- B2 iron rhodium: DFT-PBE net moment 2.13 μB/atom; vs expt.: saturation moment per atom 1.85 μB (CsCl-type, polycrystal, 52.0 at.% Rh; high-temperature ferromagnetic phase, extrapolated to 0 K, magnetization)
- (100)-oriented tetragonal NTaV surface (space group P4/nmm), t_film = 6.1 Å: DFT-PBEsol net moment 0.11 μB/atom
- RuMnO4 (space group Cmmm), (010) surface, 6.4 Å film: DFT-PBE (remark: doubtful) net moment 0.20 μB/atom
- (001)-oriented wolframite-type manganese tungstate surface, t_film = 10.0 Å: SCAN net moment 0.83 μB/atom
- Cl4Cr3InO4, 2D sheet: RPBE net moment 0.75 μB/atom
- monoclinic KMnS2 (space group C2/c): DFT (LDA) net moment 0.49 μB/atom
- gamma′-AlNi3 (space group Pm-3m): DFT-PBE net moment 0.18 μB/atom; vs expt.: saturation moment per atom 0.0575 μB (L12)
- rhombohedral CrCl3 (space group R-3): rev-vdW-DF2 net moment 0.75 μB/atom; vs expt.: saturation moment per atom 0.75 μB (rhombohedral low-temperature phase, in a saturating field, 2 K, magnetization)